Computed values

| Compound | Space group | System | Theory | Remark | ε(0) | experiment |
|---|---|---|---|---|---|---|
| HfSi₅N₈ | I4̄ | - | GGA-PBE | - | 11.9 | - |
| cubic mercury(II) fluoride | - | - | LDA | doubtful | 10.5 | - |
| 8H-zinc sulphide | - | +3% axial strain in the [0001] direction | GGA-PBE | - | 9.6 | unstrained ZnS (F-43m): static permittivity = 8.9 (300 K, oscillator fit to infrared reflectivity) |
| antifluorite rubidium selenide | - | under biaxial strain of +2.4% in the (110) plane | r2SCAN+D3(BJ)-ATM | - | 5.8 | - |
| GaAl₅P₆ | P3m1 | - | GGA-PBE | - | 10.8 | - |
| lithium indium oxide | I4₁/amd | ε_biax = +3.6% in the (001) plane, all other strains zero | GGA-PBEsol | - | 36.2 | - |
| 3C-aluminum nitride | - | +1.5% axial strain in the [111] direction | GGA-PBE | - | 8.6 | AlN (F-43m): static permittivity = 8.07 (film, from the ellipsometric dielectric function) |
| HfZrO4 | Cmmm | +3% uniaxial strain along [100] | GGA-PBEsol | - | 35.9 | Hf0.5Zr0.5O2 (alloy, Pca21): static permittivity = 36 (10 nm film, 1 kHz, zero bias, oxygen-rich (10 s ozone dose), ferroelectric, small-signal capacitance) |